{"formula": "cubic strontium chloride", "xc": "rev-vdW-DF2", "a-axis length [Å]": 6.959, "observed": "a = 6.98 Å (C1 (fluorite or antifluorite type))"}
{"formula": "anatase (titanium dioxide)", "xc": "DFT-HSE06", "ω_max(Γ) with LO-TO splitting [1/cm]": 883}
{"formula": "alpha-ThSi2-type lanthanum disilicide", "xc": "DFT-PBE", "ΔE_f [eV atom⁻¹]": -0.67, "observed": "formation enthalpy -44.4 kcal/mol (298 K)"}
{"formula": "ε-iron monosilicide", "sg": "#198", "xc": "r²SCAN-L", "m_spin(Fe) [μ_B]": 0.00}
{"formula": "CsInTe2 (cesium indium telluride)", "sg": "#15", "xc": "LAK", "V/N [Å^3/atom]": 46.1, "observed": "volume 42.56 Å³/atom (293 K, diffraction)"}
{"formula": "NbCo3 intermetallic", "sg": "#186", "xc": "rVV10", "magnetization M [Bohr magnetons per atom]": 0.51, "observed": "NbCo3 (C15, Fd-3m): saturation moment per atom 0.128 μB"}
{"formula": "α-MnMoO4", "sg": "C2/m", "xc": "revTPSS", "theoretical bandgap [eV]": 1.55}
{"formula": "FeSi-type PdGa", "xc": "DFT-PBE", "a-axis length [Å]": 4.961, "observed": "a = 4.88 Å (FeSi type (B20))"}
{"formula": "mercuric chloride (HgCl2)", "sg": "#62", "xc": "revPBE", "remark": "it relaxed far from the starting structure", "ΔE_f [eV atom⁻¹]": -0.60, "observed": "formation enthalpy -224.3 kJ/mol (orthorhombic)"}
{"formula": "GdRh2", "sg": "Fd-3m", "xc": "optB88-vdW", "V/N [Å^3/atom]": 18.0}
{"formula": "KAl3(SO4)2(OH)6", "sg": "R-3m", "xc": "MS2", "a-axis length [Å]": 6.990, "unit-cell parameter c [Å]": 17.381, "observed": "a = 6.97, c = 17.38 Å (alunite)"}
{"formula": "double perovskite cesium sodium iron chloride", "case": "structure optimized with r2SCAN+rVV10+U", "xc": "mBJ", "theoretical direct gap E_g^dir [eV]": 2.46, "observed": "optical gap 2.1 eV (roughly, at room temperature, by optical absorption and photoluminescence, on a single crystal)"}
{"formula": "CaZn2 intermetallic", "sg": "#74", "xc": "vdW-DF-cx", "V/N [Å^3/atom]": 20.2}
{"formula": "huanzalaite (magnesium tungstate)", "case": "r2SCAN-optimized structure", "xc": "DD-r²SCANH with spin-orbit coupling", "theoretical direct gap E_g^dir [eV]": 5.93, "observed": "band gap 4.95 eV (77 K, excitation threshold of thermally stimulated luminescence)"}
{"formula": "Co4Nb2O9", "sg": "P-3c1", "xc": "r²SCAN0", "ΔE_f [eV atom⁻¹]": -2.38}
{"formula": "niobium pentaiodide (NbI5)", "sg": "#2", "xc": "DFT-PBEsol", "ΔE_f [eV atom⁻¹]": -0.42, "observed": "NbI5 (phase not stated): formation enthalpy -270.47 kJ/mol (298 K)"}